Calculated properties

We ran LDA on β-Si₃N₄ (uniaxial strain ε = -2.4% along [0001]) and found that its computed band-gap energy is 4.29 eV. Experiment gives unstrained Si3N4 (amorphous) a band gap of 5.0 eV (298 K).
We ran HISS on MoWNbTa in No. 216 (uniaxial ε_[001] = +2.25%, ε_⊥ = 0) and found that its computed band-gap energy is 0.00 eV.
We ran rMS-RPBEl on Bi₂Cd₂O₇ in No. 12 (remark: doubtful: the gap is so narrow that the bands may be crossed or inverted) and found that its computed band-gap energy is 0.06 eV.
We ran GW (G0W0@r²SCAN) on Bi4Te4SeS in P2/m (-2.25% uniaxial strain along [010]) and found that its computed band-gap energy is 0.77 eV.
We ran HSE06 on CsNaCd2Sb2 in P-3m1 (-1.5% uniaxial strain along [1-100]) and found that its computed band-gap energy is 0.48 eV.
We ran r²SCAN+rVV10 on C₄H₁₀N₂O₄ in No. 19 (under 8 GPa pressure) and found that its computed band-gap energy is 5.17 eV. Experiment gives C4H10N2O4 (P212121) at ambient pressure an optical gap of 5.1 eV (single crystal, UV-vis absorbance and diffuse reflectance edge).
We ran HSE06 on SrAu2Zn2 in P4/nmm (on the lattice of SrAu2Al2) and found that its computed band-gap energy is 0.00 eV.
We ran r²SCAN on ZnMnS₂ in No. 156 (collinear AFM, moments changing sign from one (10-11) plane to the next) and found that its computed band-gap energy is 2.28 eV.
When AuSr₂AsO₆ in No. 12 is calculated with HSE06, the computed band-gap energy is 3.27 eV.
We ran AM05+U+SOC on VCsCl₃ in No. 194 (+1.5% (0001) biaxial strain) (remark: doubtful) and found that its computed band-gap energy is 1.51 eV.
When GaScH₄F₂ in No. 139 is calculated with B3PW91, the computed band-gap energy is 3.52 eV.
When cubic CdS in No. 216 ([110], [001] shear strain component = +2.25%) is calculated with r²SCAN+D4, the computed band-gap energy is 1.52 eV. Measurements on unstrained CdS (zincblende, F-43m) find a band gap of 2.4 eV (300 K, direct).
We ran HSE06+D3 on body-centered cubic Ar (under 4 GPa pressure) and found that its computed band-gap energy is 10.83 eV. Experiment gives Ar (solid) at ambient pressure a band gap of 14.2 eV (between occupied and unoccupied single-particle bands).
We ran HSE06 on Hf₇SiC₂N₂ in No. 25 and found that its computed band-gap energy is 0.00 eV.
When In₂Ga₂P₃As in No. 35 (ordered, space group P1) is calculated with evGW@r²SCAN, the computed band-gap energy is 1.60 eV.
When Ga₃In₅Sb₄As₄ in No. 160 is calculated with HSE06, the computed band-gap energy is 0.00 eV.
We ran GW (G0W0@r²SCAN) on MoV₂O₈ in No. 35 (uniaxial strain ε = -0.75% along [100]) and found that its computed band-gap energy is 2.08 eV.
When Au₃Ag₂MgBa in No. 5 is calculated with HSE06, the computed band-gap energy is 0.00 eV.
We ran HSE06 on palmierite-type Ba₃P₂O₈ and found that its computed band-gap energy is 7.05 eV.
We ran HSE06 on Al₃Ti₃Co₂ in No. 123 and found that its computed band-gap energy is 0.00 eV.
When VPbO₃ in No. 11 (spin polarization neglected) is calculated with HSE06, the computed band-gap energy is 0.00 eV.
When Ga₆PtNi₃La in No. 38 is calculated with HSE06, the computed band-gap energy is 0.00 eV.
When a sheet of Mo2S2SeTe is calculated with r²SCAN+rVV10, the computed band-gap energy is 1.44 eV.
We ran HSE03 on Re₈V in No. 139 and found that its computed band-gap energy is 0.00 eV.
When NaCl-type HgSe (initially I4/mmm) is calculated with HSE06, the computed band-gap energy is 0.00 eV. In the lab, HgSe (F-43m) shows a band gap of 0.0 eV (zero-gap material).
When AuKSe₂ in No. 127 is calculated with HSE06, the computed band-gap energy is 1.67 eV.
When Bi₂O₂Se in No. 139 (uniaxial strain ε = -1.5% along [100]) is calculated with r²SCAN0, the computed band-gap energy is 2.05 eV.
When Cs2PdS2 in Cmc21 is calculated with OFR2, the computed band-gap energy is 1.11 eV.
We ran HSE06 on ScIr2Cd in Fm-3m (on the lattice of ScIr2In) and found that its computed band-gap energy is 0.00 eV.
When AgAu₆Nb in No. 12 (uniaxial ε_[001] = -3.6%, ε_⊥ = 0) is calculated with WC, the computed band-gap energy is 0.00 eV.
When Cu₃SrBa₂As₃ in No. 155 is calculated with HSE06 (remark: doubtful), the computed band-gap energy is 0.37 eV.
We ran HSE06 on Sn₃MgO₄ in No. 107 ([110], [001] shear strain component = +3.6%) and found that its computed band-gap energy is 1.47 eV.